Formula & Symmetry & Theory & Remark & Result & experiment \\
\hline
AlCNNb3 & P-3m1 & r²SCAN & - & density of states within about 0.4 eV of the Fermi level 0.414 states/eV per atom & - \\
In5AlN3P3 & P3m1 & LDA & - & density of states within about 0.4 eV of the Fermi level 0.069 states/eV per atom & - \\
AgAu2CuSc2 & I4/mmm & optB86b-vdW & - & density of states within about 0.4 eV of the Fermi level 0.377 states/eV per atom & - \\
Be2PbSb4Sn & I-4 & SCAN & - & density of states within about 0.4 eV of the Fermi level 0.110 states/eV per atom; energy of mixing from BeSnSb2 and BePbSb2 in the I-42d structure 0.526 meV/atom & - \\
BIn4NP4 & Cm & LDA & - & density of states within about 0.4 eV of the Fermi level 0.059 states/eV per atom & - \\
η-Mn3N2 & I4/mmm & TM & - & density of states within about 0.4 eV of the Fermi level 0.452 states/eV per atom; largest spin moment on one atom 3.358 μB & ordered moment = 3.4 μB (for Mn, 11 K, neutron powder diffraction) \\
NiSe2 & P-3m1 & rVV10 & - & density of states within about 0.4 eV of the Fermi level 0.511 states/eV per atom & - \\
Al3CuPtRh & I4/mmm & LDA & - & density of states within about 0.4 eV of the Fermi level 0.379 states/eV per atom & - \\
Pd4TaV3 & I4mm & r²SCAN & - & density of states within about 0.4 eV of the Fermi level 0.880 states/eV per atom; highest zone-centre vibration of the computed cell 259.8 cm⁻¹; energy of mixing from TaPd and VPd in the P4/nmm structure 20.51 meV/atom & - \\
N2VZr & P-6 & TPSS & - & density of states within about 0.4 eV of the Fermi level 0.464 states/eV per atom & - \\
Al2Pd & Fm-3m & WC & doubtful & density of states within about 0.4 eV of the Fermi level 0.342 states/eV per atom & - \\
Ba2Cl2SiSr & Immm & LDA & - & density of states within about 0.4 eV of the Fermi level 0.378 states/eV per atom & - \\